[PW91] monoclinic Sn₂Te₂SSe [Cm] (remark: doubtful: it includes the strain energy of another functional's geometry): energy of mixing from Sn2S3Se and Sn2Te3Se in the Cm structure = 39.71 meV/atom
[HSE06] rhombohedral InAlSbBi [R3m], (112̄0) surface, 9.2 Å film: ionization energy = 4.80 eV
[PBEsol] D0a MoNi₃, (100) surface, 6.3 Å film: density of states within about 0.2 eV of the Fermi level = 1.004 states/eV per atom
[LDA] trigonal MgBe₂As₂ [P3̄m1], (112̄0) surface, 15.1 Å film: electron affinity = 4.07 eV
[PBE] tetragonal ordered SrSe₀.₅S₀.₅ [P4/mmm], (110) surface, 12.4 Å film: computed band gap = 2.44 eV
[r²SCAN+D4] rhombohedral BiSbSe₂Te [R3m], two-dimensional crystal, 3 layers (remark: doubtful): ionization energy = 5.34 eV
[PBEsol] trigonal ordered CdSe₀.₅Te₀.₅ [P3m1], (112̄0) surface, 4.4 Å film: mean distance to the nearest neighbour = 2.605 Å, distance between the film's outermost nuclei = 2.965 Å, shortest distance between two atoms = 2.558 Å
[PBE+D3(BJ)] orthorhombic Sr₃P₄ [Fdd2] (remark: doubtful: it includes the strain energy of another functional's geometry): formation energy = -1.01 eV per atom
[SevenNet-0 (machine-learned potential)] trigonal yttrium oxyselenide [P3̄m1], neutral O vacancy, 30-atom cell, from the pure elements: formation energy = 5.88 eV
[r²SCAN] tetragonal BaCu₂O₂ [I4₁/amd]: volume = 16.5 Å³ per atom; vs observed: volume 16.48 Å³/atom (diffraction)
[r²SCAN] NbWSe4 [P-6m2]: density of states within about 0.4 eV of the Fermi level = 0.395 states/eV per atom
[PBEsol] orthorhombic In₂GaPAs₂ [Imm2], In-site Zn (next to 4 As), 1 in 10: computed gap between filled and empty levels = 0.000 eV
[PBEsol] Al2MnCu [P4/mmm], Ni substituting for Cu, 1 in 8: lattice constant a = 2.790 Å, lattice constant c = 6.506 Å, mean distance from the doped site to its 12 nearest neighbours = 2.618 Å, change in volume per atom = -0.570 %
[revPBE] ordered GeTe₀.₂₅Se₀.₇₅, two-dimensional crystal (remark: doubtful: it includes the strain energy of another functional's geometry): energy of mixing from GeTe and GeSe as such sheets = 4.165 meV/atom
[PBE+D3(BJ)] monoclinic ordered SnS₁.₄Se₀.₆ [Cm]: volume = 23.5 Å³ per atom
[r²SCAN] monoclinic Zr₂Ti₃MoN₆ [Cm]: density of states within about 0.4 eV of the Fermi level = 0.401 states/eV per atom
[SevenNet-l3i5+D3(BJ) (machine-learned potential)] orthorhombic silicon dioxide [Pna2₁]: formation energy = -2.81 eV per atom; vs observed: SiO2 (alpha, P3121): formation enthalpy -910.94 kJ/mol (298 K)
[SevenNet-0+D3(BJ) (machine-learned potential)] 2H-tin(IV) sulfide, two-dimensional crystal, 2 layers: cleavage energy = 0.29 J/m²
[PBEsol] fluorite-type nickel disilicide, Ni-site Co, 1 in 16 (remark: doubtful): substitution energy = -0.68 eV
[PBEsol] monoclinic ordered Sn₀.₃Ge₀.₇ [Cm]: density of states within about 0.4 eV of the Fermi level = 0.131 states/eV per atom
[PBEsol] cubic VCoSb [F4̄3m], vanadium-site W, 1 in 8: lattice constant a = 5.767 Å, mean distance from the doped site to its 4 nearest neighbours = 2.425 Å, change in volume per atom = 1.053 %
[PET-OMat-S (machine-learned potential)] trigonal Cd₄MgHg₃S₄Se₄ [P3m1]: shear modulus (Hill average) = 15.86 GPa, Young's modulus (Hill average) = 42.83 GPa, elastic constant C11 = 69.25 GPa, elastic constant C12 = 39.53 GPa, elastic constant C13 = 32.47 GPa, elastic constant C33 = 80.32 GPa
[PBE] trigonal InAl₂N₃ [P3m1], (112̄0) surface, 4.9 Å film: ionization energy = 4.98 eV
[HSE06@PBE] α-PbO2-type germanium oxide, (100) surface, 6.6 Å film: computed smallest direct gap = 3.630 eV; vs observed: bulk GeO2 (rutile, P42/mnm): band gap 4.6 eV